Simulation summary

Bi1 Ni1 O4 [#109]
functional: PBEsol
atomic volume: 11.6 Å³/atom

IrPt2NiAl4 [Fmm2]
functional: PET-OMat-S (machine-learned potential)
atomic volume: 13.9 Å³/atom

H2 S2 Se1 Th2 [#166]
functional: PET-OMat-S+D3(BJ) (machine-learned potential)
atomic volume: 19.9 Å³/atom

Cr5 V1 W2 [#5]
functional: r2SCAN
atomic volume: 12.7 Å³/atom

As2 Cu2 Li1 Na1 Rb2 [#6]
functional: r2SCAN
atomic volume: 27.0 Å³/atom

Hg1 S2 Se2 Zn3 [#5]
functional: PBEsol
atomic volume: 22.2 Å³/atom

In2AlGa3P4As2 [C2]
functional: PBEsol
atomic volume: 22.7 Å³/atom

Au1 Sr1 Zn1 [#62]
functional: SOGGA
atomic volume: 22.6 Å³/atom

Ag2 S5 Sb2 Se1 [#8]
functional: AM05
atomic volume: 24.8 Å³/atom

Ag8 Ga1 Zn2 [#12]
functional: PET-OMat-S (machine-learned potential)
atomic volume: 17.2 Å³/atom

Co2 In1 La10 Sn1 [#139]
functional: r2SCAN
atomic volume: 29.7 Å³/atom

Ca1 Nb1 Rh2 [#123]
functional: r2SCAN+D3(BJ)
atomic volume: 18.0 Å³/atom

GeSe [R-3m]
functional: rVV10
atomic volume: 25.3 Å³/atom
lab value: GeSe (Pnma): volume 22.91 Å³/atom (diffraction)

Co2 Cu3 Ti3 [#189]
functional: r2SCAN+rVV10
atomic volume: 13.1 Å³/atom

O1 S1 U1 [#129]
functional: PBEsol
atomic volume: 15.4 Å³/atom
lab value: volume 16.48 Å³/atom (diffraction)

Cd1 Se6 Sn5 [#12]
functional: r2SCAN
atomic volume: 26.7 Å³/atom

C1 Mo2 [#140]
functional: PBEsol
atomic volume: 11.5 Å³/atom

HfCr3Zn2N2 [Cm]
functional: PBEsol
atomic volume: 11.9 Å³/atom

KBaMo6Te6 [P-6]
functional: r2SCAN+SOC
atomic volume: 26.8 Å³/atom

WRu2Ir [Cmcm]
functional: rev-vdW-DF2
atomic volume: 14.2 Å³/atom

MoB [P21/m]
functional: r2SCAN
atomic volume: 10.3 Å³/atom
lab value: MoB (I41/amd): volume 10.23 Å³/atom (diffraction)

Li2SnF6 [P321]
functional: HSE06
atomic volume: 11.7 Å³/atom

BaNiGa2 [Cmcm]
functional: PET-OMat-S (machine-learned potential)
atomic volume: 22.5 Å³/atom

NaLiNb2Te4 [C2/m]
functional: PET-MAD-S 1.6 (machine-learned potential)
atomic volume: 24.2 Å³/atom

Ge2 Ni1 Ta2 Zr4 [#38]
functional: r2SCAN
atomic volume: 18.5 Å³/atom

Y2Co2Sn [P2/m]
functional: r2SCAN
atomic volume: 20.8 Å³/atom

Hf1 S3 Zr1 [#12]
functional: r2SCAN
atomic volume: 20.1 Å³/atom

NaCu4S4 [P-3m1]
functional: r2SCAN
atomic volume: 16.7 Å³/atom

Sc4WRu5 [P4/mmm]
functional: SevenNet-l3i5 (machine-learned potential)
atomic volume: 16.2 Å³/atom

Al2 Ge2 La1 [#164]
functional: PBEsol
atomic volume: 22.1 Å³/atom
lab value: volume 22.43 Å³/atom (diffraction)

Cd1 N2 Si1 [#122]
functional: HSE06
atomic volume: 11.7 Å³/atom

Cd2 S5 Zn3 [#8]
functional: SevenNet-l3i5 (machine-learned potential)
atomic volume: 22.5 Å³/atom